crystal & space group & system & expt. & theory & remark & result \\
\hline
rock-salt yttrium mononitride & - & strained +3.38% in shear between [001] and [110] & - & DFT (LDA) & - & energy relative to the unstrained structure 6.407 meV/atom; σ_shear 4.386 GPa \\
Sn3Sb2Se3Te3 & C2/m & - & - & DFT-PBEsol & - & E_f -0.22 eV/atom \\
C6HCl2N3O6 & C2 & - & - & DFT (LDA) & doubtful: it includes the strain energy of another functional's geometry & E_f -0.25 eV/atom \\
wurtzite cadmium(II) sulfide & - & initial structure: wurtzite & volume 25.12 Å³/atom (diffraction) & SevenNet-l3i5 (machine-learned potential) & - & atomic volume 26.2 A^3/atom \\
body-centered tetragonal niobium dioxide & I4_1/a, tetragonal & ε_biax = -1% in the (001) plane & unstrained NbO2 (I41/a): band gap 0.88 eV & DSH & - & theoretical E_g 1.63 eV \\
In3Se4 & R-3m, rhombohedral & under an applied pressure of 1 GPa & - & rVV10 & - & atomic volume 25.8 A^3/atom \\
In4BiS3 & I4/mmm & - & - & DFT-r2SCAN & - & electronic density of states near the Fermi level (within about 0.2 eV) 0.351 states/eV per atom \\
sodium hexafluoroiridate(IV) & P-31m, trigonal & under an applied pressure of 2.5 GPa & - & DFT-r2SCAN & - & unit cell dimension a 5.360 Å; lattice parameter c 4.565 Å; crystal density 5.149 g/cm³; mean nearest-neighbor separation 2.006 Å; shortest F nearest-neighbour distance 1.942 Å; distance from F to its farthest first-shell neighbor 1.942 Å \\
Fe2PtNi3 & P4/mmm & -2.4% biaxial strain in the (001) plane & - & TM & - & theoretical E_g 0.00 eV \\
Al5Ga3P7As & R3m, rhombohedral & ε_biax = +0.75% in the (0001) plane & - & DFT-PBEsol & - & atomic volume 20.9 A^3/atom \\
Ga5Cr2Ti & I4/mmm, tetragonal & - & - & DFT-r2SCAN & not the ground state & atomic volume 15.2 A^3/atom \\
CBrN & R3m, rhombohedral & - & CBrN (Pmmn): formation enthalpy 33.58 kcal/mol (298 K) & MS-B86bl & doubtful: it includes the strain energy of another functional's geometry & E_f 0.53 eV/atom \\
Ni4CrY & F-43m, cubic & - & - & PET-OMat-S (machine-learned potential) & - & lowest ω_opt(Γ) (< 0 if imaginary) 119.5 cm^-1 \\
titanium tritelluride & P4/mmm, tetragonal & - & - & DFT-PBEsol & - & unit cell dimension a 4.259 Å; lattice parameter c 6.053 Å; crystal density 6.514 g/cm³; mean nearest-neighbor separation 3.011 Å; shortest Te nearest-neighbour distance 3.011 Å; distance from Te to its farthest first-shell neighbor 3.026 Å \\
CoNi2Si3 & P4/mmm & - & - & DFT-r2SCAN & - & crystal density 6.740 g/cm³; mean nearest-neighbor separation 2.392 Å; unit cell dimension a 2.784 Å; lattice parameter c 8.280 Å; mean first-shell distance at the Si site 2.482 Å \\
La4MoSbSe2 & P2/m & - & - & DFT (LDA) & - & theoretical E_g 0.00 eV \\